Q: What does r²SCAN+rVV10 give for Au1 Rb1 Se1 [Cmme, orthorhombic]?
A: The magnetic moment is 0.00 μB/atom.

Q: What does PBE give for Cs2Sn2O3 [I213]?
A: The volume is 27.5 Å³/atom.
Measurements on Cs2Sn2O3 (Pnma) find a volume of 26.63 Å³/atom (diffraction).

Task: estimate the r²SCANh result for B1 O3 Tl1 [Pnma, orthorhombic].
Answer: volume 10.8 Å³/atom

Task: estimate the r2SCAN result for F1 Ga1 O1 [P4$_1$2$_1$2, tetragonal].
Answer: formation energy -2.44 eV/atom

Task: estimate the PBE result for As2 Ba1 Hg2 [P$\bar{3}$m1, trigonal].
Answer: magnetic moment 0.00 μB/atom

Task: estimate the r²SCAN+rVV10 result for O6 Pb3 U1 [P2$_1$/c, monoclinic].
Answer: bulk modulus 83 GPa

Q: What does PBE give for Er1 Ga4 Ti2 [I4/mmm, tetragonal]?
A: The density is 7.25 g/cm³, the energy above competing phases is -1 meV/atom and the states at Fermi level is 0.77 per eV per atom.
When it is measured, the density is 7.32 g/cm³ (YbMo2Al4 type, X-ray density, powder diffraction).

Q: What does r2SCAN give for Hf4 Lu2 O11 [Cm, monoclinic]?
A: The electronic permittivity by r2SCAN is 4.44.